DFT results

2H-tungsten ditelluride was studied in rev-vdW-DF2, where its lattice constant a equals 3.536 Å and its lattice constant c equals 14.12 Å. Sn2Ge3Si7 in P3m1 was studied in r2SCAN, where its lattice constant a equals 4.007 Å and its lattice constant c equals 19.78 Å. Within PBEsol, Si substituting for B in calcite-type AlBO3 in R-3c (1 in 8) is found to have a lattice constant a of 4.520 Å, a lattice constant c of 13.79 Å, a mean distance from the doped site to its 3 nearest neighbours of 1.650 Å and a change in volume per atom of 2.433 %. Within PBE, MoCoNiSi6 in I4mm is found to have a lattice constant a of 3.642 Å, a lattice constant c of 18.95 Å, a density of 5.050 g/cm³, a mean distance to the nearest neighbour of 2.341 Å and a shortest distance between two atoms of 2.289 Å. Within r2SCAN, MgNiO2 in R-3m is found to have a lattice constant a of 2.971 Å and a lattice constant c of 14.34 Å. Within PBE+D3(BJ), 2H-tantalum disulfide is found to have a lattice constant a of 3.300 Å, a lattice constant c of 11.74 Å, a density of 7.351 g/cm³, a mean distance to the nearest neighbour of 2.467 Å and a mean spacing of the layers of 5.870 Å. In the lab, it shows a = 3.315 Å (2H) and a density of 6.86 g/cm³ (hexagonal). CeAuSb2 in P4/nmm was studied in PBEsol, where its lattice constant a equals 4.401 Å, its lattice constant c equals 9.838 Å, its density equals 10.12 g/cm³, its mean distance to the nearest neighbour equals 3.004 Å and its shortest distance between two atoms equals 2.862 Å. Measurements on it find a = 4.395, c = 10.318 Å (tetragonal, high-temperature parent phase, 7 K, synchrotron powder XRD). Within PBE, NbMo2 in P-3m1 is found to have a lattice constant a of 4.519 Å, a lattice constant c of 2.793 Å, a density of 9.575 g/cm³, a mean distance to the nearest neighbour of 2.765 Å and a shortest distance between two atoms of 2.760 Å. Within PBE, monoclinic AlGaO3 is found to have a lattice constant a of 12.16 Å, a lattice constant b of 2.992 Å, a lattice constant c of 5.785 Å, a density of 4.710 g/cm³, a mean distance to the nearest neighbour of 1.866 Å and a β of the conventional cell of 104.3 °. Within PBE, MgCdZn3O5 in R3m is found to have a lattice constant a of 3.324 Å and a lattice constant c of 41.33 Å. Within PBEsol, SiGe in Pmma is found to have a lattice constant a of 3.927 Å, a lattice constant b of 3.936 Å, a lattice constant c of 5.547 Å, a density of 3.901 g/cm³, a mean distance to the nearest neighbour of 2.388 Å and a shortest distance between two atoms other than H of 2.369 Å. Within PBEsol, HfCoSi in F-43m is found to have a lattice constant a of 5.722 Å. Within PBE, MnFeSe2 in P-3m1 is found to have a lattice constant a of 3.802 Å, a lattice constant c of 5.306 Å, a density of 6.719 g/cm³, a mean distance to the nearest neighbour of 2.522 Å and a shortest distance between two atoms of 2.479 Å. Hg2ZnTeS2 in Imm2 was studied in r2SCAN, where its lattice constant a equals 4.246 Å, its lattice constant b equals 12.50 Å, its lattice constant c equals 6.013 Å, its density equals 6.851 g/cm³, its mean distance to the nearest neighbour equals 2.465 Å and its shortest distance between two atoms equals 2.325 Å. Co substituting for Ru in hcp Ru in P63/mmc (2.78% Co) was studied in PBE, where its lattice constant a equals 2.714 Å, its lattice constant c equals 4.285 Å, its mean distance from the doped site to its 12 nearest neighbours equals 2.674 Å and its change in volume per atom equals -0.579 %. RbSbO3 in Pm-3m was studied in PBEsol, where its lattice constant a equals 4.038 Å, its density equals 6.436 g/cm³, its mean distance to the nearest neighbour equals 2.186 Å and its mean distance from Rb to its 12 nearest neighbours equals 2.855 Å.